Calculated properties

Task: estimate the PW91 result for MgBi₂O₅ (space group Cmcm).
Answer: cell volume per atom 16.6 Å3/atom

Task: estimate the CHGNet 0.3.0+D3(BJ) (machine-learned potential) result for gamma-indium monoselenide.
Answer: cell volume per atom 29.1 Å3/atom

Measurements on Bi2S3 (Pnma) find a volume of 25.35 Å³/atom (diffraction).
Q: What does PBEsol+D3(BJ) give for Bi₂S₃ (bismuth(III) sulfide) (space group R3̄m)?
A: The cell volume per atom is 24.0 Å3/atom.

Q: What does GGA-PBEsol give for Fe₃AlGe (space group Pm3̄m)?
A: The cell volume per atom is 15.6 Å3/atom.

In experiments on unstrained InGaO3 (P63/mmc), the volume is 11.42 Å³/atom (diffraction).
Task: estimate the MACE-MPA-0 (machine-learned potential) result for InGaO₃ (space group R3c) ((0001) plane strained biaxially by -1.5%).
Answer: cell volume per atom 11.2 Å3/atom

Q: What does GGA-PBEsol give for TiTaSi₄ (space group Amm2)?
A: The cell volume per atom is 14.3 Å3/atom.

Task: estimate the PET-OMat-S (machine-learned potential) result for Ge₂Sn₅C₅ (space group P3m1) (under 1 GPa).
Answer: cell volume per atom 17.7 Å3/atom

Task: estimate the PET-OMat-S+D3(BJ) (machine-learned potential) result for W2MoS4Se2 (space group P3m1) (+2% uniaxial strain along [0001]).
Answer: cell volume per atom 18.7 Å3/atom

Task: estimate the EAM (force field) result for TaMoCo₆ (space group P4/mmm).
Answer: cell volume per atom 12.3 Å3/atom

Q: What does PW91 give for TiNiZn₂ (space group Fm3̄m)?
A: The cell volume per atom is 13.5 Å3/atom.

Experimentally, unstrained CdTe (F-43m) has a volume of 34.01 Å³/atom (diffraction).
Q: What does bond-order (force field) give for wurtzite cadmium telluride (-1% [11̄00] uniaxial strain)?
A: The cell volume per atom is 34.0 Å3/atom.

Task: estimate the GGA-PBEsol result for NaCaLaBr₆ (space group P312).
Answer: cell volume per atom 32.9 Å3/atom

Task: estimate the GGA-PBEsol result for ZrTi₂N₃ (space group C2/m) (Immm site ordering).
Answer: cell volume per atom 10.2 Å3/atom

Task: estimate the r²SCAN result for PbSi₂C₃ (space group P6₃mc).
Answer: cell volume per atom 12.8 Å3/atom

Q: What does GGA-PBE give for Sc₄InN₅ (space group R3̄m) ((0001) plane strained biaxially by +1.6%)?
A: The cell volume per atom is 12.1 Å3/atom.

Task: estimate the PET-OMat-S (machine-learned potential) result for Sn₃Si₂GeS₁₂ (space group P2) (under 2.5 GPa).
Answer: cell volume per atom 23.5 Å3/atom

Task: estimate the GGA-PBE result for InGaN₂ (space group P3m1) ((101̄0) plane strained biaxially by +1%).
Answer: cell volume per atom 14.1 Å3/atom

Q: What does GGA-PBEsol give for Ni₅Co₃Al₈ (space group Pmmm)?
A: The cell volume per atom is 11.6 Å3/atom.

Task: estimate the MACE-MPA-0 (machine-learned potential) result for IrCo₃Si₄ (space group R3) ((0001) plane strained biaxially by -2%).
Answer: cell volume per atom 11.2 Å3/atom

When unstrained Mo2S3 (P21/m) is measured, the volume is 16.48 Å³/atom (diffraction).
Q: What does PET-OMat-S (machine-learned potential) give for Mo₂S₃ (dimolybdenum trisulfide) (space group P2₁/m) ((100) plane strained biaxially by +1.2%)?
A: The cell volume per atom is 16.9 Å3/atom.

Measurements on SiC (R3m) find a volume of 10.36 Å³/atom (diffraction).
Q: What does GFN1-xTB (tight binding) give for SiC (silicon carbide) (space group P3m1)?
A: The cell volume per atom is 11.3 Å3/atom.

In experiments on unstrained CsPbBr3 (Pm-3m), the volume is 40.45 Å³/atom (diffraction).
Q: What does GGA-PBEsol give for cubic cesium lead tribromide (-0.8% [111] uniaxial strain)?
A: The cell volume per atom is 42.1 Å3/atom.

Q: What does PET-MAD-S 1.6 (machine-learned potential) give for Li₄Au₃Cu₃Ge₂ (space group Cm) ((010) plane strained biaxially by +1.2%)?
A: The cell volume per atom is 16.4 Å3/atom.

Q: What does r2SCAN+SOC give for SnAl (space group P6₃/mmc)?
A: The cell volume per atom is 28.8 Å3/atom.